Calculated properties

Q: What does DFT (r2SCAN) give for Co5GaC2 (#71) (-0.5% biaxial strain in the (001) plane) (remark: doubtful: it relaxed to a cell whose proportions differ from the given one's by over 8%)?
A: The volume is 9.5 Å³ per atom.

Task: estimate the GFN1-xTB (tight binding) result for Pd7Al (#2).
Answer: volume 15.4 Å³ per atom

Task: estimate the HSE12 result for LaNiRuGe2 (#119).
Answer: volume 17.8 Å³ per atom

Task: estimate the DFT (PBEsol) result for CaMgCd2Al2 (#164).
Answer: volume 21.7 Å³ per atom

Task: estimate the revPBE0 result for Ag2HgSiSTe3 (#8).
Answer: volume 30.7 Å³ per atom

Task: estimate the MS1 result for CsFeF6 (#148).
Answer: volume 17.9 Å³ per atom

Q: What does DFT (r2SCAN) give for LaAsSb (#129)?
A: The volume is 27.7 Å³ per atom.

Q: What does MACE-MPA-0 (machine-learned potential) give for Pb2GeO4 (#26) (remark: doubtful: it relaxed to a cell whose proportions differ from the given one's by over 8%)?
A: The volume is 18.5 Å³ per atom.

Q: What does DFT (PBEsol) give for Au2InSeS2 (Cc)?
A: The volume is 22.5 Å³ per atom.

Task: estimate the TM result for UAl2 (#227).
Answer: volume 18.4 Å³ per atom

Q: What does DFT (PBEsol) give for CoGe2 (C2/m) (+2% biaxial strain in the (001) plane)?
A: The volume is 14.4 Å³ per atom.

Q: What does DFT (LDA) give for PdPtCu2O4 (#10)?
A: The volume is 10.6 Å³ per atom.

Task: estimate the DFT (PBEsol) result for Sc2GeO2 (#139).
Answer: volume 15.5 Å³ per atom

Task: estimate the hybrid DFT (HSE06) result for zircon ScVO4 (+2% biaxial strain in the (001) plane).
Answer: volume 12.1 Å³ per atom
When unstrained ScVO4 (I41/amd) is measured, the volume is 11.79 Å³/atom (296 K, diffraction).

Q: What does DFT (r2SCAN) give for WPd2NiGe2 (#115)?
A: The volume is 14.9 Å³ per atom.

Q: What does PET-OMat-S (machine-learned potential) give for Ti2As (#62)?
A: The volume is 16.1 Å³ per atom.

Task: estimate the DFT (LDA) result for Al3P2Sb (#71).
Answer: volume 18.1 Å³ per atom

Q: What does MACE-MPA-0 (machine-learned potential) give for MoPt3 (#221)?
A: The volume is 15.7 Å³ per atom.

Q: What does PET-OMat-S+D3(BJ) (machine-learned potential) give for LiBGeS4 (C2)?
A: The volume is 19.9 Å³ per atom.

Task: estimate the PBEsol+D3 result for La2AsN (#123).
Answer: volume 23.4 Å³ per atom

Task: estimate the rev-vdW-DF2 result for Fe8S4TeSe3 (#107).
Answer: volume 17.5 Å³ per atom

Task: estimate the DFT (r2SCAN) result for MgTiRh4Zn2 (#123).
Answer: volume 13.9 Å³ per atom

Q: What does PET-OMAD-S+D3(BJ) (machine-learned potential) give for C5H7N11O6 (#2) (at 4 GPa)?
A: The volume is 8.3 Å³ per atom.
Measurements on C5H7N11O6 (P-1) at ambient pressure find a volume of 9.97 Å³/atom (150 K, diffraction).

Q: What does DFT (r2SCAN) give for Nb2Mo5 (#12) (+1.5% biaxial strain in the (001) plane)?
A: The volume is 16.5 Å³ per atom.

Task: estimate the DFT (r2SCAN) result for V2B (#140).
Answer: volume 10.4 Å³ per atom

Task: estimate the DFT (PBEsol) result for Ti2CuAl4 (#166).
Answer: volume 15.3 Å³ per atom

Task: estimate the r2SCAN+D3(BJ) result for delta-GaSe (#186).
Answer: volume 24.5 Å³ per atom
As measured, it has a volume of 24.41 Å³/atom (diffraction).

Q: What does MACE-MPA-0 (machine-learned potential) give for Fe6Co5Ni (Immm)?
A: The volume is 11.7 Å³ per atom.

Task: estimate the DFT (PBEsol) result for Cd3Pb4S3Se4 (#160).
Answer: volume 24.5 Å³ per atom

Task: estimate the BEEF-vdW result for Y4AuZn (#123).
Answer: volume 26.7 Å³ per atom

Q: What does DFT (r2SCAN) give for Ag12Sn2BiAs (#139)?
A: The volume is 18.9 Å³ per atom.

Q: What does DFT (PBEsol) give for parawollastonite-type CdSiO3 (+2% uniaxial strain along [010])?
A: The volume is 12.8 Å³ per atom.
In the lab, unstrained CdSiO3 (P21/c) shows a volume of 12.62 Å³/atom (293 K, diffraction).